When tetragonal SrCuAgTe2 (I-4m2) is calculated with revTPSS (remark: doubtful: it includes the strain energy of another functional's geometry), the excess enthalpy over a mechanical mixture of I4/mmm SrAg2Te2 and I4/mmm SrCu2Te2 is 33.83 meV atom⁻¹. When La2LuO3 (P-3m1) is calculated with PBEsol, the near-Fermi-level density of states (DOS, window half-width ≈ 0.2 eV) is 0.453 states/eV per atom. We ran LDA+SOC on rhombohedral HgCrF6 (R-3) and found that its net spin moment is 0.25 μ_B/atom. When ZrMnCoGe (F-43m) (+3% biaxial strain in the (001) plane, other dimensions held) is calculated with PBEsol, the wavenumber of the lowest-lying optical phonon at the Brillouin zone centre (negative if imaginary) is 165.4 cm⁻¹. We ran MS2 on cubic Hf3Sn (Pm-3n) (with the lattice vectors of Nb3Sn) and found that its calculated energy band gap is 0.00 eV. We ran PBEsol on monoclinic BaSrY2Se6 (Cm) (remark: doubtful) and found that its hole eff. mass (directional harmonic avg.) is 0.632 m_0. When orthorhombic TiRhAl4 (Cmmm) is calculated with r2SCAN, the crystal density is 3.903 g/cm³, the mean nearest-neighbour (NN) spacing is 2.606 Å, the lattice parameter along the a axis is 5.533 Å, the unit-cell edge length b is 9.054 Å, the lattice parameter c is 4.394 Å and the mean bond length between the Rh site and its 10 nearest neighbours is 2.642 Å. We ran PBEsol on orthorhombic YGaO3 (Pcca) and found that its wavenumber of the lowest-lying optical phonon at the Brillouin zone centre (negative if imaginary) is -37.57 cm⁻¹, its mean clamped-ion dielectric constant is 4.230 and its long-wavelength refractive index n∞ averaged over polarisation directions is 2.057. When CaLa2SnN (P4/mmm) is calculated with r2SCAN, the volume per atom is 25.7 Å³ per atom. We ran HSE06 on triclinic In2BAlSb2P2 (P1) and found that its calculated direct gap Eg,dir is 0.948 eV and its hole eff. mass (directional harmonic avg.) is 0.153 m_0. We ran r2SCAN on LaCuN (P42/mmc) and found that its formation energy is -0.72 eV atom⁻¹. When monoclinic Au2Mn (C2/m) is calculated with BEEF-vdW, the near-Fermi-level density of states (DOS, window half-width ≈ 0.4 eV) is 0.367 states/eV per atom, the DOS spin polarization near EF is -16.74 % and the largest atomic spin magnetic moment is 3.985 μ_B. Measurements on Au2Mn (I4/mmm) find an ordered moment of 3.6 μB (powder, for Mn, 0 K, neutron diffraction). We ran PBEsol on rhombohedral In3Ga2P2Sb3 (R3m) (+1% uniaxial strain parallel to [0001]) and found that its volume per atom is 28.7 Å³ per atom. We ran HSE06 on Sr2CaSe3 (P-3m1) and found that its calculated direct gap Eg,dir is 3.817 eV and its hole eff. mass (directional harmonic avg.) is 0.424 m_0. When fluorite CeO2 is calculated with PBEsol (remark: without LO-TO splitting), the top zone-centre optical mode is 435 cm⁻¹. Experimentally, it has a highest zone-centre phonon of 464 cm⁻¹ (cubic fluorite, ceramic, 300 K, Raman scattering). We ran HISS on rhombohedral NbO2 (R3m) and found that its near-Fermi-level density of states (DOS, window half-width ≈ 0.4 eV) is 0.528 states/eV per atom. When rhombohedral In3Al4As7 (R3m) is calculated with SOGGA11, the formation energy is -0.40 eV atom⁻¹. We ran HSE06 on orthorhombic Ga4InN5 (Immm) and found that its largest normal-mode wavenumber at the simulation cell's Brillouin-zone center is 670.1 cm⁻¹. We ran PET-OMAD-S (machine-learned potential) on cubic perovskite BaNbO3 (Pm-3m) and found that its longitudinal sound speed in the polycrystalline material is 6.634 km/s, its polycrystalline shear wave velocity is 3.660 km/s and its θD from the mean sound velocity is 508.9 K. When ZrAuAl (P63/mmc) is calculated with HSE06, the compression modulus is 137 GPa. When rhombohedral Na2PbSnCl6 (R3) is calculated with r2SCAN, the formation energy is -1.58 eV atom⁻¹. We ran LDA on ScBi3Se4Te2 (Cm) and found that its calculated direct gap Eg,dir is 0.631 eV. When LuZnPO (R-3m) is calculated with r²SCAN+D3(BJ), the CBM effective mass is 0.35 m_0. We ran PBEsol on rhombohedral La2RuCu3 (R-3m) and found that its intrinsic resistivity at 300 K is 83.9 micro-ohm cm.